At the DFT-PBEsol level, a 2D form of As2SSe2 shows a lattice constant a of 3.668 Å, a lattice constant b of 9.187 Å and a height between the outermost atoms of 5.750 Å.

At the DFT (LDA) level, a 2D form of As4SeS5 shows a mean electron effective mass of 0.75 electron masses.

According to DFT-PBE, Ni3In2Bi2 (1 1 0) (C2/m, No. 12) (11.9 Å film) has a mean distance to the nearest neighbour of 2.613 Å, a distance between the film's outermost nuclei of 10.94 Å and a shortest distance between two atoms of 2.567 Å.

At the DFT (LDA) level, tricobalt boride (1 0 0) (Pnma, No. 62) (7.6 Å film) shows a density of states within about 0.2 eV of the Fermi level of 1.071 states/eV per atom, a spin polarisation near the Fermi level of -58.81 % and a largest spin moment on one atom of 1.561 μB.

According to r2SCAN+D3(BJ), Sb substituting for As in AlAsS2Se2 (P-4) (1 in 4) has a calculated widest gap near the Fermi level of 1.470 eV and a calculated gap between filled and empty levels of 1.470 eV.

According to DFT (LDA), CoNiSi2 (1 0 0) (Pmn21, No. 31) (6.3 Å film) (remark: doubtful: it includes the strain energy of another functional's geometry) has a surface energy of 2.56 J/m².

According to DFT-PBEsol, MnRh2Pd2In (Pm, No. 6) has a lattice constant a of 5.485 Å, a lattice constant b of 3.912 Å, a lattice constant c of 8.226 Å and a β of the conventional cell of 90.15 °.

In the lab, bulk ZrO2 (monoclinic, P21/c) shows a smallest direct gap of 5.3 eV (electron energy loss spectroscopy). At the hybrid DFT (HSE06) level, the (100) surface of ZrO2 (Pca21) (13.3 Å film) shows a calculated smallest direct gap of 5.130 eV.

At the DFT-PBE level, In substituting for Sn in rutile SnO2 (P42/mnm) (1 in 8) shows a lattice constant a of 4.861 Å, a lattice constant c of 3.255 Å, a mean distance from the doped site to its 6 nearest neighbours of 2.167 Å and a change in volume per atom of 1.603 %.

According to vdW-DF-cx, a 2D form of Sn2GeZnO4 (Pm, No. 6) (2 layers) (remark: doubtful) has an ionization potential of 4.10 eV.

According to DFT-PBEsol, Hf substituting for Ta in C15 TaV2 (Fd-3m) (1 in 8) (remark: doubtful) has a density of states within about 0.4 eV of the Fermi level of 1.108 states/eV per atom.

At the rev-vdW-DF2 level, Si-site P (P_{Si}) (next to 3 Si and 1 Sn) in SnSi3 (R3m, No. 160) (1 in 21) (remark: doubtful: it includes the strain energy of another functional's geometry) shows a substitution energy of 0.46 eV.

At the DFT-PBEsol level, Zn substituting for Al in ThRhAl (P-62m) (16.7% Zn) shows a density of states within about 0.4 eV of the Fermi level of 0.685 states/eV per atom.

According to DFT-PBEsol, a neutral Sb-site vacancy (V_{Sb}) (next to 4 In and 2 Sb) in InGaSb2 (Cm, No. 8) (32-atom cell) has a mean outward shift of the defect site's first shell of neighbours of -0.418 Å and a largest shift of a host atom of 1.408 Å.

According to MACE-MPA-0 (machine-learned potential), ZnAg3 (P63/mmc, No. 194) has a formation energy of -0.03 eV per atom.

As measured, HfSe2 (P-3m1) has a smallest direct gap of 2.02 eV (1T, reflectivity). According to HSE06@PBE, 1T-HfSe2 (P-3m1) has a calculated smallest direct gap of 2.261 eV.

According to DFT-PBEsol, a neutral P vacancy (next to 1 Ga and 3 In) in InGa2P3 (P3m1) (24-atom cell) has a mean outward shift of the defect site's first shell of neighbours of -0.203 Å and a largest shift of a host atom of 0.360 Å.

At the DFT-PBEsol level, PdPtGe2 (1 0 0) (Pmn21, No. 31) (7.3 Å film) shows a density of states within about 0.2 eV of the Fermi level of 0.415 states/eV per atom.

At the DFT-PBE level, AuInAsCl (1 0 0) (Pmn21, No. 31) (8.1 Å film) shows a mean distance to the nearest neighbour of 2.524 Å, a distance between the film's outermost nuclei of 8.283 Å and a shortest distance between two atoms of 2.438 Å.

At the PET-OMAD-S (machine-learned potential) level, TaNbC2 (R-3m) shows a formation energy of -0.66 eV per atom.

According to DFT-PBE, Y3Ga2InN6 (Cm, No. 8) (remark: doubtful: it includes the strain energy of another functional's geometry) has a formation energy of -0.72 eV per atom.

At the DFT-PBE level, a neutral Co-site vacancy (V_{Co}) in cobalt triphosphide (Im-3, No. 204) (32-atom cell, Co-rich) (remark: doubtful: it includes the strain energy of another functional's geometry) shows a formation energy of 4.81 eV.

At the hybrid DFT (HSE06) level, CdHgTe2 (11-20) (R3m, No. 160) (7.0 Å film) shows a calculated band gap of 1.71 eV.

Measurements on HfC (phase not stated) find a mean surface energy of 2.13 J/m² (1723 K, multiphase equilibrium). According to DFT-PBEsol, the (001) surface of rock-salt HfC (Fm-3m) (18.4 Å film) has a surface energy of 1.97 J/m².